{"compound": "Sc-Bi compound Sc₂Bi", "space_group": "P4/nmm", "method": "MACE-MPA-0 (machine-learned potential)", "volume [Å³ per atom]": 25}
{"compound": "ordered In₀.₇₅Ga₀.₂₅Te₀.₅Se₀.₅", "space_group": "Pm", "method": "rVV10", "volume [Å³ per atom]": 33}
{"compound": "Gd2S3-type Sc2O3", "space_group": "Pnma", "method": "PBEsol", "volume [Å³ per atom]": 10, "experimental value": "Sc2O3 (Ia-3): volume = 11.80 Å³/atom (diffraction)"}
{"compound": "titanium tantalum telluride TiTaTe", "space_group": "P4/nmm", "method": "r2SCAN+D3(BJ)", "volume [Å³ per atom]": 21}
{"compound": "Ga3AlP2As2", "space_group": "Fmm2", "method": "SevenNet-0 (machine-learned potential)", "volume [Å³ per atom]": 22}
{"compound": "BaSeAsPO₈", "space_group": "Cm", "method": "HSE06", "volume [Å³ per atom]": 15}
{"compound": "Tb-Pt-In compound TbPt₂In", "space_group": "P6₃/mmc", "method": "PET-OMat-S (machine-learned potential)", "volume [Å³ per atom]": 21}
{"compound": "Ga₂InP₂As", "space_group": "Pmm2", "method": "PBEsol", "volume [Å³ per atom]": 23}
{"compound": "tin silicide Sn₂Si₅", "space_group": "C2/m", "method": "r2SCAN", "volume [Å³ per atom]": 24}
{"compound": "manganese platinum germanide MnPt₇Ge₂", "space_group": "I4/mmm", "method": "PBEsol", "volume [Å³ per atom]": 16}
{"compound": "Ca₂ZrSnP₂N₂", "space_group": "P2/m", "method": "GAM", "volume [Å³ per atom]": 18}
{"compound": "IrNi6Cu3Ag2", "space_group": "Immm", "method": "PET-OMat-S (machine-learned potential)", "volume [Å³ per atom]": 13}